Calculations on zincblende SnGe with DFT-r2SCAN (remark: doubtful: it includes the strain energy of another functional's geometry) yield a ΔE (vs. R3m phase) of -76.64 meV atom⁻¹. With MACE-MPA-0 (machine-learned potential), we obtain for trigonal MnPtNi [P3m1] (remark: not the ground state; without LO-TO splitting) a highest optical phonon frequency at Γ of 248 cm-1. With DFT-PBE, we obtain for tetragonal RuCoNi2Si8 [P4mm] (+1% (001) biaxial strain, out-of-plane dimension fixed) a mean distance to the closest neighbouring atom of 2.355 Å, a shortest Si nearest-neighbour distance of 2.311 Å and a maximum first-shell Si–neighbour separation r_max of 3.045 Å. With PET-OMat-S (machine-learned potential), we obtain for rhombohedral SnPt2Sb2Te6 [R3m] (remark: doubtful: it includes the strain energy of another functional's geometry) a formation energy per atom of -0.14 eV/atom. With PBE+D3(BJ), we obtain for CaZrO2I2 [P4mm] (remark: doubtful) a harmonic mean of the directional hole effective masses of 0.695 m₀. Calculations on rhombohedral BaBiO3 [R-3] with MACE-MPA-0 (machine-learned potential) yield an atomic volume of 17.2 Å³/atom. As measured, it has a volume of 16.58 Å³/atom (diffraction). With DFT-PBEsol, we obtain for orthorhombic VTaSi2 [Cmmm] (remark: doubtful: it includes the strain energy of another functional's geometry) a formation energy per atom of -0.31 eV/atom. Calculations on trigonal Ru2Ni [P-3m1] with PET-OMat-S (machine-learned potential) yield a frequency of the lowest Γ-point optical mode (negative values denote imaginary frequencies) of 108.7 cm-1. Calculations on monoclinic HfPtSe4 [P2/m] (-3% biaxial strain parallel to (100)) with PET-OMat-S+D3(BJ) (machine-learned potential) yield an energy difference ΔE with respect to the unstrained lattice of 13.67 meV atom⁻¹ and a half-trace of the in-plane stress tensor (compression negative) of -3.173 GPa. With optB88-vdW, we obtain for trigonal TaTiS3Te [P3m1] (lattice parameters set to TaMoS3Te values) a N(E) within ~0.2 eV of E_F of 0.957 states/eV per atom. With r2SCAN+rVV10, we obtain for monoclinic In4P2AsSb [Cm] a computed band-gap energy of 0.00 eV. With DFT-r2SCAN, we obtain for monoclinic Zn4S3Te [Cm] (-3% biaxial strain parallel to (001)) a maximum first-shell Zn–neighbour separation r_max of 2.553 Å and an out-of-plane strain ε_⊥ for the (001) orientation of 2.719 %. With DFT-PBEsol, we obtain for rocksalt TaC [Fm-3m] an atomic volume of 10.9 Å³/atom. Experiment gives it a volume of 11.04 Å³/atom (diffraction). With DFT-PBE, we obtain for orthorhombic SnSi4C5 [Imm2] a computed minimum direct energy gap of 1.023 eV. With MACE-MPA-0 (machine-learned potential), we obtain for orthorhombic AlNbO4 [Pmn21] an atomic volume of 13.8 Å³/atom. With PBE0@PBE, we obtain for a two-dimensional crystal of SnZnSe2 a computed minimum direct energy gap of 2.912 eV. With DFT-HSE06, we obtain for a two-dimensional crystal of GaSe (under an in-plane biaxial strain of +1%) an ionisation energy of 6.33 eV. Calculations on rhombohedral YSc2In2N5 [R3m] (+1.5% axial strain in the [1-100] direction) with SevenNet-l3i5+D3(BJ) (machine-learned potential) yield an atomic volume of 12.6 Å³/atom. With DFT-PBEsol, we obtain for orthorhombic NbMoAs2 [Pmm2] (+3% (010) biaxial strain, out-of-plane dimension fixed) a mean distance to the closest neighbouring atom of 2.607 Å, a shortest Mo nearest-neighbour distance of 2.599 Å and a maximum first-shell Mo–neighbour separation r_max of 2.600 Å. Calculations on Li4SrN2 [I41/amd] with DFT-r2SCAN yield a computed band-gap energy of 1.45 eV. Calculations on RuO4 [P-43n] (at 2 GPa) with rev-vdW-DF2 yield a harmonic mean of the directional hole effective masses of 3.364 m₀. With DFT-r2SCAN, we obtain for tetragonal CdMg4O5 [I-4m2] a computed band-gap energy of 2.35 eV. With DFT-PBEsol, we obtain for monoclinic Sc2GaAlO6 [Cm] a frequency of the lowest Γ-point optical mode (negative values denote imaginary frequencies) of 42.89 cm-1. With DFT-PBE, we obtain for RbK2Mn2F7 [I4/mmm] (+0.5% biaxial strain in the (001) plane) (remark: not the ground state) a cell parameter a of 4.300 Å, a lattice parameter c of 21.82 Å, a calculated density of 3.346 g/cm³, a mean distance to the closest neighbouring atom of 2.281 Å, a shortest K nearest-neighbour distance of 2.613 Å and a maximum first-shell K–neighbour separation r_max of 3.048 Å.